formula  space group  case  functional  result  measured
Al$_{2}$GeTe  I$\bar{4}$2d  -  G0W0@r2SCAN (with r2SCAN's spin-orbit coupling added)  calculated direct QP gap (G₀W₀+SOC) 1.69 eV; calculated energy difference between the lowest direct and fundamental quasiparticle gaps (G₀W₀ including spin–orbit coupling) 0.00 eV  -
baddeleyite-type NbON  -  -  DD-RSH-CAM with spin-orbit coupling  calculated band gap 2.82 eV  NbON (P21/c): band gap 2.1 eV (film)
Ge$_{3}$AsTe$_{6}$  P2$_{1}$/m  -  r2SCAN+rVV10  mass density 6.08 g cm⁻³; energy above the convex hull of competing phases 81 meV/atom; atomisation energy per atom 2.99 eV/atom; density of states at the Fermi level 0.29 per eV per atom  -
ZrPdCu  P4/nmm  -  r2SCAN+rVV10  mean specific surface energy of the Wulff polyhedron 2.04 J m⁻²; largest {hkl} Wulff area fraction 34 %; Wulff shape flatness 1; degree of elongation of the equilibrium particle shape 1.11; Wulff shape sphericity Ψ 0.93; formation energy E$_{f}$ of 5 nm NPs -0.219 eV/atom  -
Ag$_{2}$BeSiSe$_{4}$  I$\bar{4}$  -  DD-r2SCANH with spin-orbit coupling  calculated band gap 2.74 eV  -
Nb3Se4S2  C2/m  -  r2SCAN+rVV10  shear modulus of elasticity 28 GPa; Young's modulus (Y) 70 GPa  -
Lu$_{3}$Ni$_{2}$Ga$_{4}$  P$\bar{6}$  (21$\bar{3}$1) face, nonmagnetic calculation  DFT (r2SCAN)  γ$_{surf}$ 1.54 J m⁻²  -
C15 ScCo$_{2}$  -  -  DFT (r2SCAN)  cell volume per atom 13.6 Å^3/atom  volume 13.63 Å³/atom (diffraction)